[SevenNet-l3i5 (machine-learned potential)] Ba2SnZrO6 (space group P4/mmm): G_H = 88.75 GPa, E_Hill = 221.7 GPa, C11 = 267.1 GPa, C12 = 98.63 GPa, C13 = 81.33 GPa, C33 = 268.1 GPa
[GFN1-xTB (tight binding)] WMoSe4 (space group P-3m1): G_H = 30.20 GPa, E_Hill = 75.29 GPa, C11 = 154.2 GPa, C12 = 25.58 GPa, C13 = 10.27 GPa
[MACE-MPA-0 (machine-learned potential)] SnReS4 (space group Imma): G_H = 21.09 GPa, E_Hill = 52.75 GPa
[MACE-MPA-0 (machine-learned potential)] Al5NP4 (space group R3m): G_H = 39.70 GPa, E_Hill = 105.3 GPa, C11 = 151.9 GPa, C12 = 77.75 GPa, C13 = 63.78 GPa, C33 = 200.1 GPa
[r²SCAN+rVV10] anti-Ruddlesden–Popper Ca4As2O (space group I4/mmm): G_H = 46.98 GPa, E_Hill = 113.3 GPa, C11 = 143.0 GPa, C12 = 22.75 GPa, C13 = 30.71 GPa
[PET-OMat-S (machine-learned potential)] LaOs3Si2 (space group P6/mmm): G_H = 74.28 GPa, E_Hill = 198.6 GPa, C11 = 277.1 GPa, C12 = 167.2 GPa, C13 = 156.6 GPa, C33 = 309.8 GPa
[PET-OMat-S (machine-learned potential)] Sc2InBi3 (space group P-6m2): G_H = 3.62 GPa, E_Hill = 10.58 GPa, C11 = 48.79 GPa, C12 = 38.04 GPa, C13 = 38.84 GPa, C33 = 61.40 GPa
[Stillinger-Weber (force field)] HgZnSe2 (space group P63mc): G_H = 22.50 GPa, E_Hill = 59.88 GPa, C11 = 100.4 GPa, C12 = 47.19 GPa, C13 = 38.57 GPa, C33 = 84.48 GPa
[PET-MAD-S 1.6 (machine-learned potential)] fluorite-type PtIn2: G_H = 21.99 GPa, E_Hill = 60.91 GPa, C11 = 119.1 GPa, C12 = 72.97 GPa, C44 = 21.30 GPa
[PET-OMat-S (machine-learned potential)] Cd5HgSTe5 (space group Cm): G_H = 13.12 GPa, E_Hill = 35.13 GPa, ν (Hill average) = 0.339, polycrystalline longitudinal sound velocity = 3.064 km s⁻¹, aggregate shear-wave velocity V_S = 1.512 km s⁻¹, Debye temperature Θ_D from the average sound velocity = 155.2 K
[PET-OMat-S (machine-learned potential)] In4AuAlAs5P (space group Cm): G_H = 19.10 GPa, E_Hill = 51.34 GPa, ν (Hill average) = 0.344, polycrystalline longitudinal sound velocity = 3.809 km s⁻¹, aggregate shear-wave velocity V_S = 1.859 km s⁻¹, Debye temperature Θ_D from the average sound velocity = 206.6 K
[PBE] Ca2As (space group I4/mmm) (remark: doubtful): G_H = 30.50 GPa, E_Hill = 72.50 GPa, C11 = 70.89 GPa, C12 = 14.77 GPa, C13 = 19.07 GPa, C33 = 109.6 GPa
[PET-MAD-S 1.6 (machine-learned potential)] ScAlN2 (space group R-3m): G_H = 172.1 GPa, E_Hill = 409.4 GPa, C11 = 471.8 GPa, C12 = 110.9 GPa, C13 = 73.35 GPa, C33 = 515.9 GPa
[PBEsol] Cd6S4SeTe (space group P3m1) (remark: doubtful): G_H = 12.81 GPa, E_Hill = 35.65 GPa, C11 = 71.04 GPa, C12 = 53.14 GPa, C13 = 39.22 GPa, C33 = 87.81 GPa
[SevenNet-l3i5 (machine-learned potential)] YGa2AlO6 (space group R3): G_H = 66.78 GPa, E_Hill = 176.3 GPa, C11 = 295.6 GPa, C12 = 150.6 GPa, C13 = 91.57 GPa, C33 = 236.6 GPa
[PBE] zinc blende ScN: G_H = 45.07 GPa, E_Hill = 122.1 GPa, relative energy (rocksalt phase = 0) = 303.2 meV/atom, ν (Hill average) = 0.355, polycrystalline longitudinal sound velocity = 7.752 km s⁻¹
[LDA] LiInSe2 (space group P3m1): G_H = 12.90 GPa, E_Hill = 34.59 GPa, C11 = 63.56 GPa, C12 = 34.12 GPa, C13 = 20.33 GPa, C33 = 53.91 GPa
[EAM (force field)] PtCu4Al2 (space group R3m): G_H = 31.13 GPa, E_Hill = 84.41 GPa, C11 = 147.4 GPa, C12 = 77.64 GPa, C13 = 63.70 GPa, C33 = 173.8 GPa
[PET-OMat-S (machine-learned potential)] In8As5Sb3 (space group Pmm2), Pmm2 order with 54% unlike pairs: G_H = 21.40 GPa, E_Hill = 55.07 GPa, total energy with respect to the Pm-ordered phase = -1.763 meV/atom, ν (Hill average) = 0.286, Vickers hardness H_V from an empirical formula = 3.232 GPa, polycrystalline longitudinal sound velocity = 3.656 km s⁻¹
[PBE] CdZnSSe (space group P3m1): G_H = 20.05 GPa, E_Hill = 53.35 GPa, C11 = 75.88 GPa, C12 = 39.13 GPa, C13 = 35.16 GPa
[PET-OMAD-S (machine-learned potential)] W2Nb2Si3Ge (space group Pmm2): G_H = 72.15 GPa, E_Hill = 191.3 GPa
[PET-MAD-S 1.6 (machine-learned potential)] sphalerite ZnSe: G_H = 30.21 GPa, E_Hill = 77.72 GPa, C11 = 86.51 GPa, C12 = 47.73 GPa, C44 = 40.66 GPa [experimental value: shear modulus 28.5 GPa (polycrystal), Young's modulus 69 GPa, C11 89.5 GPa (zinc blende), C12 50.6 GPa (298 K), C44 44.05 GPa (cubic, single crystal, 298 K)]
[MACE-MPA-0 (machine-learned potential)] SnSiS4 (space group Fmm2): G_H = 9.41 GPa, E_Hill = 23.58 GPa, ν (Hill average) = 0.253, polycrystalline longitudinal sound velocity = 3.339 km s⁻¹, aggregate shear-wave velocity V_S = 1.921 km s⁻¹, Debye temperature Θ_D from the average sound velocity = 204.8 K
[PET-MAD-S 1.6 (machine-learned potential)] GeSi5C5Sn (space group Pm): G_H = 121.7 GPa, E_Hill = 295.0 GPa
[MACE-MPA-0 (machine-learned potential)] Sr4RhSbO8 (space group C2/m): G_H = 57.44 GPa, E_Hill = 145.8 GPa
[SevenNet-l3i5 (machine-learned potential)] Na3K2F5 (space group R-3m): G_H = 21.19 GPa, E_Hill = 52.83 GPa, C11 = 58.82 GPa, C12 = 21.26 GPa, C13 = 21.95 GPa, C33 = 65.28 GPa
[SCC-DFTB (tight binding)] diamond cubic Si (space group Fd-3m): G_H = 61.96 GPa, E_Hill = 153.4 GPa, C11 = 158.4 GPa, C12 = 67.38 GPa, C44 = 76.15 GPa [experimental value: shear modulus 66.5 GPa, Young's modulus 160 GPa (roughly), C11 165.8 GPa (cubic, 298 K), C12 64 GPa (single crystal, 300 K), C44 80 GPa (single crystal, 300 K)]
[rigid-ion Morse (force field)] BaSrZr2O6 (space group Amm2) (remark: doubtful): G_H = 101.7 GPa, E_Hill = 256.9 GPa, ν (Hill average) = 0.263, polycrystalline longitudinal sound velocity = 7.428 km s⁻¹, aggregate shear-wave velocity V_S = 4.211 km s⁻¹, Debye temperature Θ_D from the average sound velocity = 570.6 K
[GFN1-xTB (tight binding)] Si3Ge2Sn (space group P3m1): G_H = 26.70 GPa, E_Hill = 70.77 GPa, C11 = 102.1 GPa, C12 = 53.97 GPa, C13 = 41.38 GPa, C33 = 130.9 GPa
[SevenNet-l3i5 (machine-learned potential)] Ba2SrSn3O9 (space group P-3m1): G_H = 88.52 GPa, E_Hill = 219.4 GPa, C11 = 258.4 GPa, C12 = 80.38 GPa, C13 = 82.05 GPa, C33 = 255.4 GPa
[PET-OMat-S+D3(BJ) (machine-learned potential)] Ga5P4As (space group Imm2): G_H = 48.10 GPa, E_Hill = 119.7 GPa
[SevenNet-0 (machine-learned potential)] Ru2Co3Ni3 (space group P4mm): G_H = 61.99 GPa, E_Hill = 170.5 GPa, C11 = 273.7 GPa, C12 = 203.6 GPa, C13 = 201.1 GPa, C33 = 288.9 GPa